According to PET-OMat-S (machine-learned potential), Ga4Al2PAs5 (Cm) (+3% (100) biaxial strain) has a mean atomic volume of 24.3 A^3/atom.
In experiments on unstrained FeSn2 (I4/mcm), the volume is 18.97 Å³/atom (diffraction). According to PBEsol, FeSn2 (Fmmm) (-2% uniaxial strain along [001]) has a mean atomic volume of 17.9 A^3/atom.
At the PET-MAD-S 1.6 (machine-learned potential) level, GaAl2AsSb2 (P3m1) (+2% (11-20) biaxial strain) shows a mean atomic volume of 27.8 A^3/atom.
At the r2SCAN level, TaW4Ru3 (P4/mmm) shows a mean atomic volume of 15.4 A^3/atom.
At the PET-OMAD-S+D3(BJ) (machine-learned potential) level, InSc3O6 (R3) (-1% (0001) biaxial strain) shows a mean atomic volume of 11.5 A^3/atom.
At the PBE level, VNCl (Cmmm) (under an applied pressure of 6 GPa) shows a mean atomic volume of 13.2 A^3/atom.
According to PBEsol, SnSiO4 (P21) has a mean atomic volume of 14.7 A^3/atom.
According to PBEsol, NaCl-type HfC (uniaxial strain ε = +1% along [001]) has a mean atomic volume of 12.4 A^3/atom.
According to PET-OMAD-S+D3(BJ) (machine-learned potential), HfZrSnS6 (P3m1) has a mean atomic volume of 20.6 A^3/atom.
Experiment gives RhGe (Pnma) a volume of 15.01 Å³/atom (diffraction). According to PW91, RhGe (Pm-3m) has a mean atomic volume of 14.7 A^3/atom.
According to MACE-MPA-0 (machine-learned potential), TiSi (Cmmm) (relaxed from Cmmm) has a mean atomic volume of 14.4 A^3/atom.
When Cs2AgInCl6 (Fm-3m) is measured, the volume is 28.68 Å³/atom (213 K, diffraction). At the PBEsol level, Cs2AgInCl6 double perovskite (Fm-3m) shows a mean atomic volume of 28.0 A^3/atom.
According to PBE, NbSbO5 (Cc) (-0.8% (001) biaxial strain) has a mean atomic volume of 12.1 A^3/atom.
According to PBEsol, LuSbBi (C2) has a mean atomic volume of 27.0 A^3/atom.
According to PBE, RuNi2Ga (Fm-3m) (at 4 GPa) has a mean atomic volume of 12.3 A^3/atom.
At the LAK level, InAl2P3 (P3m1) shows a mean atomic volume of 22.6 A^3/atom.